crystal; space group; functional; volume per atom [Å³/atom]; experiment
Pb4OF6; P42/nmc, no. 137; DFT (r2SCAN); 19.0; -
CaAl2ThO6; Pmn21, no. 31; DFT (r2SCAN); 10.5; -
YBi3(AsO4)4; P-4, no. 81; DFT (r2SCAN); 12.4; -
Li3TaO4; P2/c, no. 13; r²SCAN+rVV10; 9.2; volume 9.40 Å³/atom (diffraction)
YCuSe2; P3m1; DFT (r2SCAN); 23.1; -
TlBiO2(NO3)2; P2/c; r²SCAN+rVV10; 11.9; -
PbZrSi2O8; I-4, no. 82; r²SCAN+rVV10; 10.2; -
ScOCl; Pmmn, no. 59; DFT (r2SCAN); 19.2; -
Tl2PdSe2; Pbam; r²SCAN+rVV10; 25.4; -
CaLaPtGe; Amm2, no. 38; DFT (r2SCAN); 25.3; -
BaPtIn; P4/nmm, no. 129; DFT (r2SCAN); 28.0; -
Y2Ti5AlSi2; I4/mmm, no. 139; DFT (r2SCAN); 19.1; -
CsKMg2F6; P4/mmm, no. 123; DFT (r2SCAN); 13.6; -
FeAl6; Cmcm, no. 63; DFT (r2SCAN); 14.7; -
omega-FeCu2Al7; -; DFT (r2SCAN); 14.4; volume 14.92 Å³/atom (diffraction)
Zn2GeS4; I-4, no. 82; r²SCAN+rVV10; 20.3; -
Ba5Al4SnO13; P63/mmc, no. 194; DFT (r2SCAN); 14.1; -
Ir2GeSi; P21/m, no. 11; DFT (r2SCAN); 14.9; -
NaMgAsO4; Pnma, no. 62; DFT (r2SCAN); 11.6; -
Ba5Nb2O10; C2; r²SCANh; 16.4; -
LiErS2; R-3m, no. 166; DFT (r2SCAN); 19.9; -
Hf9Pb4C6; R-3m, no. 166; r²SCAN+rVV10; 16.8; -
defect chalcopyrite CdGa2S4; I-4, no. 82; DFT (PBEsol); 22.2; volume 22.37 Å³/atom (diffraction)
Ba3Gd4O9; R3, no. 146; DFT (r2SCAN); 17.7; -
Ra2RuH6; P-3m1, no. 164; r²SCAN+rVV10; 14.2; -
Mo3As4; C2/m; DFT (r2SCAN); 17.5; -
Na4B2O5; C2/c, no. 15; DFT (r2SCAN); 11.1; volume 11.42 Å³/atom (diffraction)
Rb2AgSbCl6; P21/c, no. 14; r²SCAN+rVV10; 28.4; -
Cd4TeS3; P-43m, no. 215; r²SCAN+rVV10; 27.2; -
Zn2Sb2O7; Fd-3m, no. 227; DFT (r2SCAN); 11.6; -
YPd2Al3; P6/mmm, no. 191; DFT (r2SCAN); 17.4; -
GaAlS3; Cmc21, no. 36; r²SCAN+rVV10; 19.6; -